Formula	Space group	System	Functional	Remark	Calculated energy gap [eV]	observed
PZT 60/40	Cm, no. 8	ε_[100] = +2%, uniaxial	DFT (PBEsol)	-	2.46	-
cubic zinc monosulfide	-	-	PBE0	-	4.14	band gap = 3.8 eV (zincblende, direct)
Zr2PbCaO6	Pmm2, no. 25	at p = 2.5 GPa	DFT-LDA	-	3.06	-
theta-Al2O3	C2/m	-	DFT (PBEsol)	-	4.35	band gap = 7.4 eV (θ)
AlB2N3	Imm2	+1.5% shear strain between [010] and [001]	DFT (PBE)	-	3.07	-
rock-salt CdS	Fm-3m	started as rocksalt	GW (G0W0@PBE)	-	0.91	CdS (P63mc): band gap = 2.58 eV (at 1.3 K)
PbAl2HfO6	P4/mmm	at 4 GPa	DFT (PBEsol)	-	2.23	-
Ag2CdTl	Pmm2	-	r2SCAN meta-GGA	-	0.00	-
Hf2ZrTiO8	P-42m	-	GW (G0W0@PBE)	-	5.29	-
NiCo2Te4	Fd-3m	-	HSEsol	-	0.00	-
MoNbS4	-	nanosheet, uniaxial strain of +1% in the sheet plane, transverse to the shortest primitive vector	PW91	-	0.00	-
In2O3	Pbca	+2.25% shear strain between [100] and [001]	PBE0	doubtful: the step to a band edge, which was taken from another method's bands, may not hold here	3.34	unstrained In2O3 (cubic, Ia-3): band gap = 2.8 eV (direct)